Calculated properties

Pb3SSeTe (space group I4mm), (110) surface, 9.3 Å film | LDA | ionisation energy 4.66 eV
TlSbSn2O6 (010) surface (space group Amm2, no. 38), thickness t = 8.6 Å | optB88-vdW | ionisation energy 5.37 eV
TaWSe4 (space group P-6m2, no. 187), Sb atom occupying a Se lattice site (Sb_Se) (next to 3 W), 1 of 16 replaced | PBEsol (remark: doubtful: it includes the strain energy of another functional's geometry) | energy of substitution 2.16 eV
Pt2Ga3 (0001) surface (space group P-3m1, no. 164), thickness t = 15.6 Å | WC (remark: doubtful: it includes the strain energy of another functional's geometry) | γ_surf 1.17 J/m^2
ordered Nb0.5Ta0.5TiO4 (space group C2/m, no. 12) | LAK (remark: doubtful: it includes the strain energy of another functional's geometry) | formation energy -3.18 eV atom⁻¹
VSnS4 (space group P2/m, no. 10), 2D form, 2-layer | PBE+D3(BJ) (remark: doubtful: the cells may differ in a second way, such as a distortion that only some of them made, so their differences needn't come from the stated change) | mean nearest-neighbour distance 2.391 Å | out-of-plane distance between the outermost atoms 8.427 Å | average spacing between adjacent layers 5.510 Å
Ca2NH (space group P-3m1) | PBEsol | volume per atom 15.8 Å3/atom [experimental value: Ca2NH (Fd-3m): volume = 16.28 Å³/atom (293 K, diffraction)]
AlHfN2F (11-20) surface (space group P-6m2, no. 187), thickness t = 8.3 Å | optB88-vdW (remark: doubtful: it includes the strain energy of another functional's geometry) | γ_surf 1.45 J/m^2
MnCoPdNi (space group Pmm2), (110) surface, 4.2 Å film | PBE | workfunction 4.55 eV
AlGa2N3 (10-10) surface (space group P-3m1, no. 164), thickness t = 5.2 Å | PET-OMAD-S (machine-learned potential) | γ_surf 2.86 J/m^2
bcc molybdenum (110) surface, thickness t = 11.1 Å | r2SCAN | γ_surf 3.08 J/m^2 [experimental value: Mo (Im-3m): mean surface energy = 1.96 J/m² (solid at melting point)]
YBiAlGaO6 (space group R3, no. 146) | WC | computed E_g 2.83 eV